Calculated properties

- In2Al3P5 (Imm2), (100) surface, 8.0 Å film: GGA-PBEsol ionization potential 5.61 eV
- ordered In<sub>0.4</sub>Ga<sub>0.2</sub>Al<sub>0.4</sub>As(11-20) (R3m, no. 160), 6.2 Å thick: r²SCAN ionization potential 5.39 eV
- BiBr3 (P-31m), sheet, 2 layers: rSCAN electron affinity χ 4.30 eV
- ordered PtGe<sub>0.5</sub>Si<sub>0.5</sub> (Pm, no. 6), indium substituting for germanium (site 4 of 4), 1 in every 8 substituted: r²SCAN a-axis length 8.335 Å, lattice constant b 3.648 Å, c lattice constant 8.396 Å, mean dopant-site bond length (CN = 8) 2.774 Å, change in cell volume per atom 1.081 %
- Fe2B (I4/mcm): GGA-PBEsol near-Fermi-level density of states (DOS, window half-width ≈ 0.4 eV) 0.867 states/eV per atom, spin polarization around the Fermi energy -6.17 %, maximum local spin moment 1.649 μB [measured: ordered moment 1.9 μB (tetragonal CuAl2-type, for Fe)]
- Au-Bi compound AuBi<sub>2</sub> (Fm-3m, no. 225): PW91 (remark: doubtful) near-Fermi-level density of states (DOS, window half-width ≈ 0.2 eV) 0.268 states/eV per atom
- iridium zinc silicide Ir<sub>2</sub>ZnSi<sub>2</sub> (P-3m1, no. 164), neutral silicon vacancy, 30 atoms per supercell: GGA-PBE near-Fermi-level density of states (DOS, window half-width ≈ 0.4 eV) 0.354 states/eV per atom
- Ti-Mo-Cu compound TiMoCu<sub>2</sub> (Pmn2<sub>1</sub>, no. 31): vdW-DF heat of formation 0.17 eV/atom
- cobalt nickel silicide CoNiSi<sub>4</sub> (P4/mmm, no. 123), (101) surface plane, 9.2 Å thick: PBE+rVV10L vacuum work function 5.10 eV
- AsAlO3 (R3m): GGA-PBE calculated E<sub>g</sub> 3.80 eV
- WMoGe2Si2 (Amm2): PET-OMAD-S (machine-learned potential) compression modulus 194 GPa
- indium aluminum phosphide InAl<sub>2</sub>P<sub>3</sub> (Cmc2<sub>1</sub>, no. 36), (100) surface plane, 12.0 Å thick: rev-vdW-DF2 calculated minimum direct band gap 2.163 eV
- tungsten (W): GGA-PBEsol near-Fermi-level density of states (DOS, window half-width ≈ 0.4 eV) 0.464 states/eV per atom
- LiAlO2 (P41212), (001) surface, 7.8 Å film: MACE-MPA-0 (machine-learned potential) surface energy 1.56 J/m²
- Zr3TiSe8 (Pmm2), sheet, 1 layer: PBE+D3(BJ) cleaving energy 0.42 J/m²
- ordered PdTe<sub>0.5</sub>Se<sub>1.5</sub> (Pc, no. 7), neutral selenium-on-tellurium antisite, 24 atoms per supercell: rev-vdW-DF2 average outward relaxation of the first-neighbor shell around the defect -0.071 Å, maximum displacement of a host atom from its unrelaxed position 0.102 Å